Computed values

| Compound | Symmetry | System | measured | Theory | Remark | Result |
|---|---|---|---|---|---|---|
| ZnInAlO4 | Cmcm | - | - | r²SCAN with independent particles and HSE06's gap, at 589 nm | - | birefringence at 589 nm, if that lies below the direct gap 0.028; refractive index at 589 nm, if that lies below the direct gap 1.87 |
| rhombohedral GaZnAsS | No. 160 | - | - | strained cells' levels (r²SCAN, without spin-orbit coupling) | - | holes' deformation potential 3.3 eV |
| inverse spinel diiron nickel tetraoxide(013) | No. 74 | - | - | r²SCAN+U | - | surface energy 1.61 J/m2 |
| hexagonal PtHoAs | No. 194 | - | - | rev-vdW-DF2 | 4f moments left out | net moment 0.00 μB/atom |
| tetragonal TaTiCrO6 | No. 102 | - | - | r²SCAN+U | - | density 6.48 g/cm³; energy above competing phases -1 meV/atom |
| tetragonal ordered CuIn0.5Al0.5Te2 | No. 82 | - | - | DFT-r2SCAN | - | electronic permittivity by r2SCAN 9.89 |
| Dy2Ti2O7 | Fd-3m | - | density 6870 kg/m³, or 6.87 g/cm³ | DFT-r2SCAN | - | density 6.90 g/cm³; energy above competing phases 14 meV/atom |
| orthorhombic ZnIr3Y3 | No. 63 | - | - | DFT-r2SCAN | - | density 10.50 g/cm³; energy above competing phases 12 meV/atom; cohesive energy 5.87 eV/atom; states at Fermi level 0.54 per eV per atom |
| chalcopyrite ZnSiAs2 | I-42d | - | - | AMSET without the carriers' screening of phonons (r²SCAN's bands fitted to HSE06's, with spin-orbit coupling) | - | mobility of holes at 600 K by AMSET 131 cm²/(V s); peak power factor with holes at 600 K by AMSET 40.2 μW/(cm K²); Seebeck coefficient with 10¹⁹ holes per cm³ at 600 K by AMSET 358 μV/K; peak figure of merit with holes at 600 K for an assumed lattice 0.98; mobility of holes at 600 K by AMSET along the second-best axis 121 cm²/(V s); rate at which polar phonons scatter holes in the pure crystal at 600 K 27.2 per ps |
| orthorhombic Al3Zr2 | No. 43 | - | - | DFT-r2SCAN | - | mean ε2 of the transitions between bands from 800 to 2500 nm 27.3; mean absorption of a small sphere in water from 700 to 1350 nm 5.0 μm² per μm³; mean absorption of a small sphere in water from 400 to 700 nm 13.5 μm² per μm³ |
| antiperovskite Ca3GeN | - | - | - | DFT-r2SCAN | - | shear modulus 43 GPa; Young's modulus 104 GPa |
| cubic quadruple perovskite Mn7PbO12 | - | - | - | Meep, on r²SCAN | - | wire-grid extinction ratio at 193 nm 29.8 dB; wire-grid transmittance at 193 nm 28 % |
| hexagonal Sn3BaO4 | No. 190 | - | - | G0W0 with the Wannier-Mott model (from r²SCAN) | with the binding by the Wannier-Mott model | calculated optical gap by G0W0 and the Bethe-Salpeter equation 2.96 eV; energy of the lowest direct exciton by G0W0 and the Bethe-Salpeter equation 2.96 eV |
| monoclinic CuGdS2 | No. 14 | - | - | Boltzmann equation in the hybrid HSE06 | - | share of the lattice thermal conductivity that is tunnelling between modes at 300 K by the Boltzmann equation in HSE06 13.66 %; mean width of the phonons, as a share of their frequency, at 300 K by the Boltzmann equation in HSE06 4.56 % |
| CrTiO3(OH) | Pmc21 | - | - | r²SCAN+U | - | lowest optical vibration at Γ 70 cm⁻¹ |
| TbCuS2 | P21/c | - | - | DFT-r2SCAN | - | shear modulus 46 GPa; Young's modulus 117 GPa |
| orthorhombic lanthanum rhodium oxide | - | - | volume 12.43 Å³/atom (294 K, diffraction) | r²SCANh | - | volume 12.4 Å³/atom |
| trigonal InGeSe3 | No. 162 | - | - | HSE06 with spin-orbit coupling, on the junction's k-mesh | - | calculated band gap of the junction's crystal, with spin-orbit coupling 1.49 eV |
| quaternary Heusler AlCoFeTi | - | - | - | DFT-r2SCAN | - | lattice thermal conductivity along a at 300 K by the Boltzmann equation in r2SCAN 71.97 W/(m K); lattice thermal conductivity along b at 300 K by the Boltzmann equation in r2SCAN 71.97 W/(m K); lattice thermal conductivity along c at 300 K by the Boltzmann equation in r2SCAN 71.97 W/(m K); free path beyond which half of the heat is carried at 300 K by the Boltzmann equation in r2SCAN 61.1 nm; mean lattice thermal conductivity with one isotope of each element at 300 K by the Boltzmann equation in r2SCAN 83.23 W/(m K); share of the heat-carrying phonons' scattering that is by four-phonon collisions at 300 K by the Boltzmann equation in r2SCAN 6.0 % |
| rocksalt baria | No. 225 | - | refractive index 1.98 (at 589 nm, made by fusion) | r²SCANh, of the electrons alone, at long wavelengths | - | birefringence 0.000; refractive index 1.927 |
| orthorhombic Be3Co2(021) | No. 63 | - | - | DFT-r2SCAN | - | work function 4.51 eV |
| cubic barium fluorotitanate (BaTiF6) | No. 225 | - | - | r²SCAN+U+rVV10 | - | shear modulus 15 GPa; Young's modulus 40 GPa |
| orthorhombic MoZn3N4 | No. 31 | - | - | DFT-r2SCAN | - | depth of absorption at 30.4 nm by TDDFT 17.0 nm; depth of absorption at 58.4 nm by TDDFT 11.8 nm; reflectance at 30.4 nm by TDDFT 0.63 %; reflectance at 58.4 nm by TDDFT 8.9 % |
| triclinic SnK2Se3 | No. 2 | - | - | DFT-r2SCAN | - | bulk modulus 15 GPa |
| orthorhombic NiVAs | No. 62 | - | - | DFT-r2SCAN | - | bulk modulus 153 GPa |
| trigonal Co3Fe2Mn(10-12) | No. 164 | - | - | DFT-r2SCAN | - | work function 4.87 eV |
| orthorhombic CdLiPO4 | No. 33 | - | - | DFT-r2SCAN | - | energy of formation -2.25 eV/atom |
| triclinic CuGeF6 | No. 2 | - | - | DFT-r2SCAN | - | density 4.44 g/cm³; energy above competing phases -70 meV/atom; cohesive energy 3.97 eV/atom |
| orthorhombic ordered Sc0.25Al0.75N | No. 31 | - | - | r²SCAN with independent particles and HSE06's gap, where absorption reaches 1 per μm | - | photon energy at which absorption reaches 1 per μm 5.33 eV |
| chalcopyrite ZnSnP2 | I-42d | - | bulk modulus 69.4 GPa (chalcopyrite, 298 K) | r²SCAN, Reuss's bound at 300 K | - | Reuss bulk modulus at 300 K by r2SCAN 71.5 GPa |
| MnFe8 | R-3 | (11-26) surface | - | DFT-r2SCAN | - | surface energy 2.41 J/m2 |
| orthorhombic Mg3Cs2Te4 | No. 72 | - | - | r²SCAN+rVV10 with independent particles and HSE06's gap | - | Abbe number 13.7; spread of the onset of absorption between polarisations 0.06 eV; electronic permittivity by independent particles 4.76; limiting solar efficiency of a film 500 nm thick 0.3 %; absorption coefficient at 589 nm 0.00 per μm |